First-principles data

GW (G₀W₀@PBE) predicts that ordered In₀.₅Al₀.₅As₀.₅P₀.₅ (Pmm2, #25) has a calculated direct gap Eg,dir of 1.763 eV. As measured, BP (F-43m) has a smallest direct gap of 4.25 eV (film, photo- and electroreflectance). PBE0@PBE predicts that zinc-blende boron phosphide (F4̄3m, #216) (+2.4% (001) biaxial strain, out-of-plane dimension fixed) has a calculated direct gap Eg,dir of 4.637 eV. In the lab, CaF2 (Fm-3m) shows a smallest direct gap of 12.1 eV (far-UV reflectance). HSE06 predicts that CaF₂ (calcium fluoride) (P4₂/mnm, #136) has a calculated direct gap Eg,dir of 8.837 eV. r2SCAN gives Sr₂PbSnO₆ (C2/m, #12) a calculated direct gap Eg,dir of 1.204 eV. PW91 gives an isolated sheet of TlI (thallium iodide) a calculated direct gap Eg,dir of 2.709 eV. In experiments on GaP (P63mc), the band gap is 2.19 eV (nanostructure, film, 10 K, photoluminescence excitation). GW (G₀W₀@LDA) gives hexagonal gallium phosphide (+2.4% uniaxial deformation along [112̄0], cell otherwise fixed) a calculated direct gap Eg,dir of 1.816 eV. In experiments on C (diamond, Fd-3m), the smallest direct gap is 7.3 eV (Γ25'v to Γ15c). HSE06@PBE gives lonsdaleite (carbon) a calculated direct gap Eg,dir of 6.316 eV. HSE03 predicts that BaPbSn₂O₆ (P4/mmm, #123) has a calculated direct gap Eg,dir of 3.339 eV.